Simulation summary

At the r2SCAN level, Cr2CCl2 (P-3m1, trigonal) shows a net spin moment of 0.00 μ_B/atom. According to r²SCAN+rVV10, Rh2CoSb (I4/mmm, tetragonal) has a net spin moment of 0.55 μ_B/atom. Measurements on Rh2CoSb (I4/mmm) find a saturation moment per atom of 0.65 μB (tetragonal D0_22 Heusler, single crystal, 2 K, magnetometry). At the rev-vdW-DF2 level, NaTaS3 (Cmcm, orthorhombic) shows an E_form of -1.08 eV/atom. At the r2SCAN level, MnPb8O (C2/m) shows a computed band gap of 0.00 eV. According to r2SCAN, As2P2Te (P212121) (remark: the crystal is unstable) has an energy released on O2 uptake of 6.01 eV per molecule. At the r²SCAN+rVV10 level, KAuBr2 (P21/c, monoclinic) shows an E_form of -1.02 eV/atom. According to r²SCAN+rVV10, Tl2ReF6 (Fm-3m, cubic) has an atomic volume of 17.0 Å³ per atom. According to r²SCAN+rVV10, UNTe (P4/nmm, tetragonal) has a maximum local magnetic moment of 1.10 μB, a saturation magnetic polarisation Js of 0.19 T, an absolute spin polarisation at the Fermi level of 88 % and an energy advantage of parallel spin alignment over the best alternative arrangement of 22 meV per magnetic atom.